Simulation summary

crystal & space group & method & V/N [Å³/atom] & experimental value \\
\hline
TaNbMnRu & P4mm, no. 99 & r2SCAN meta-GGA & 15 & - \\
LiPb$_2$PtO$_6$ & P2$_1$/c, no. 14 & r2SCAN meta-GGA & 12 & - \\
Hf$_4$ZnGa$_3$ & Pmm2, no. 25 & r2SCAN meta-GGA & 18 & - \\
Mg$_2$Au$_6$Ga & P4$_2$/mnm, no. 136 & r2SCAN meta-GGA & 17 & - \\
ScMgPd2Al2 & P-3m1 & r2SCAN meta-GGA & 17 & - \\
ordered Na$_{1.5}$Li$_{0.5}$CeS$_3$ & C2/m, no. 12 & r2SCAN meta-GGA & 23 & - \\
TaAu$_5$ & C2/m, no. 12 & r2SCAN meta-GGA & 18 & - \\
CsBH$_4$ (cesium borohydride) & P4$_2$/nmc, no. 137 & r2SCAN meta-GGA & 16 & - \\
RbTlHfS3 & P21/m & r2SCAN+rVV10 & 26 & - \\
KCu$_2$InCl$_8$ & P-1, no. 2 & r2SCAN+rVV10 & 27 & - \\
Cs3Na3MgBr8 & R-3m & r2SCAN+rVV10 & 35 & - \\
La$_8$CoRh$_5$ & I-4, no. 82 & r2SCAN meta-GGA & 26 & - \\
ZrNiCuIn & F-43m, no. 216 & r2SCAN meta-GGA & 16 & - \\
KCmMo$_2$O$_8$ & I-4, no. 82 & r2SCAN meta-GGA & 14 & - \\
FePd6Bi & Fm-3m & r2SCAN meta-GGA & 16 & - \\
Zr3Nb2Sn3 & P63/mcm & r2SCAN meta-GGA & 21 & - \\
BaAu$_2$InSn & P4/nmm, no. 129 & r2SCAN meta-GGA & 26 & - \\
Ca$_2$In$_9$Sn & P4/mmm, no. 123 & r2SCAN meta-GGA & 26 & - \\
PbHg$_2$O$_4$ & C2/m, no. 12 & r2SCAN meta-GGA & 16 & - \\
CeCo4B4 & #137 & r2SCAN meta-GGA & 10 & volume = 10.13 Å³/atom (diffraction) \\
Hf$_2$TiNi$_4$Sb$_4$ & I-42m, no. 121 & r2SCAN meta-GGA & 19 & - \\
gamma1-Cr$_5$Al$_8$ & I-43m, no. 217 & r2SCAN meta-GGA & 15 & Cr5Al8 (R3m): volume = 14.25 Å³/atom (diffraction) \\
KSmSiSe$_4$ & P2$_1$, no. 4 & r2SCAN+rVV10 & 28 & - \\
hexagonal CoNiP & - & r2SCAN meta-GGA & 11 & - \\